DFT results

MnTaMoIr [F-43m] by DFT (PBEsol) (remark: without LO-TO splitting) -> highest optical phonon frequency at Γ 199 1/cm
Ta2Mn3Al [P4/mmm], (110) plane strained biaxially by -2.4% by optB86b-vdW -> calculated band-gap energy 0.00 eV
Ru2RhAl [P4/mmm] by DFT (PBEsol) -> lowest zone-centre optic mode frequency (negative when imaginary) -80.91 1/cm
C12H4I4O2S4 [P-1], (100) plane strained biaxially by +0.5% by r²SCAN+rVV10+SOC -> volume 16.7 Å3/atom [experimental value: unstrained C12H4I4O2S4 (P-1): volume = 17.76 Å³/atom (300 K, diffraction)]
tungsten hexachloride (WCl6) [P-31m] by HSE06+D3(BJ) -> calculated band-gap energy 2.50 eV
double perovskite NaBa2O6I by PBE0@PBE -> calculated band-gap energy 4.98 eV
Ni9SbSn2 [P4/mmm] by DFT (PBEsol) -> E_form -0.23 eV per atom
cadmium oxide (CdO) [Fm-3m] by PET-OMat-S (machine-learned potential) -> volume 13.7 Å3/atom [experimental value: volume = 12.95 Å³/atom (diffraction)]
wurtzite CdS [P63mc] by Stillinger-Weber (force field) -> volume 24.8 Å3/atom [experimental value: volume = 25.12 Å³/atom (diffraction)]
beta-O [R-3m], at 1 GPa by r²SCAN+D3(BJ)+SOC -> maximum atom-resolved spin moment 0.831 μ_B, largest single-atom μ_orb (magnitude) 0.000 μ_B
CrRu4 [I4/m] by MACE-MPA-0 (machine-learned potential) -> C44 221.1 GPa, Hill-averaged Poisson ratio 0.255, longitudinal sound velocity vl (polycrystalline) 6.895 km s⁻¹, polycrystalline transverse sound velocity 3.953 km s⁻¹, Debye temperature (elastic) 546.1 K
Li2NiPbO4 [P2/m] by CHGNet 0.3.0 (machine-learned potential) -> lowest zone-centre optic mode frequency (negative when imaginary) -87.49 1/cm
FeCo4Pd2Pt3 [Pmm2] by vdW-DF2 -> calculated band-gap energy 0.00 eV
PdAuIn4 [P4/mmm] by DFT (PBEsol) -> bulk modulus B 82 GPa
ordered Mn2FeGe0.5Si0.5 [P-4m2], (001) plane strained biaxially by -1.2% by TM (remark: doubtful) -> total magnetic moment per atom 0.50 μ_B/atom
Zn6LaSc [P4/mmm] by r2SCAN meta-GGA -> electronic DOS in a window of about ±0.2 eV centered on the Fermi energy 0.340 states/eV per atom
ordered K0.5Rb0.5LaO2 [P-6m2] by DFT (PBEsol) -> volume 18.8 Å3/atom
MgNi2O3 [Cmmm] by SCAN+rVV10 (remark: doubtful: it includes the strain energy of another functional's geometry) -> E_form -1.50 eV per atom
C8H7NO2 [P2_1], at 0.5 GPa by GW (G0W0 from r²SCAN) -> calculated min. direct gap 4.667 eV
KLaSn2O6 [I-42m], (001) plane strained biaxially by -2% by DFT (PBEsol) -> volume 12.9 Å3/atom
C2H12Ga2N2 [P2_1/c], at 1 GPa by HSE12s -> calculated band-gap energy 6.04 eV
K2PdHg2Cl8 [C2/m] by r²SCANh -> calculated min. direct gap 2.988 eV
ZnSnSSe [P6_3mc], (0001) plane strained biaxially by -0.5% by revM11 -> calculated band-gap energy 5.26 eV
WMo3 [P21/m] by r2SCAN meta-GGA -> volume 16.1 Å3/atom